Calculated properties

formula & symmetry & experiment & theory & remark & volume [Å³/atom] \\
\hline
rhombohedral iron(III) sulfide & R-3c & - & r2SCAN meta-GGA & - & 13.7 \\
trigonal BaMg$_2$N$_2$O$_8$ & P-3 & - & r2SCAN meta-GGA & - & 13.4 \\
tetragonal Sc$_5$In$_2$Al & I4/mmm & - & GGA-PBEsol & - & 21.4 \\
tetragonal TaNb$_2$Mo$_{13}$ & P4/mmm & - & r2SCAN+D3(BJ)-ATM & - & 15.9 \\
monoclinic Ba$_2$La$_2$Si$_3$Ge & Cm & - & HSE06 hybrid DFT & - & 29.3 \\
FeCo6Ni2 & Immm & - & r2SCAN meta-GGA & - & 10.9 \\
rhombohedral Sr$_4$Pt$_2$Pd & R-3m & - & HISS+SOC & - & 28.8 \\
monoclinic Zr$_2$NbSnS$_6$Te$_2$ & Cm & - & r2SCAN+D3(BJ) & - & 24.5 \\
trigonal RbAu$_3$Se$_2$ & P-3m1 & volume 28.17 Å³/atom (diffraction) & PET-OMat-S+D3(BJ) (machine-learned potential) & doubtful: it relaxed to a cell whose proportions differ from the given one's by over 8% & 27.6 \\
monoclinic Pt$_2$ZnAu & C2/c & - & r2SCAN meta-GGA & - & 15.4 \\
Tl2Te & P-3m1 & Tl2Te (C2/c): volume 32.68 Å³/atom (293 K, diffraction) & r2SCAN meta-GGA & - & 36.4 \\
ZnCdHg3S2Te3 & Pm & - & r2SCAN meta-GGA & - & 30.0 \\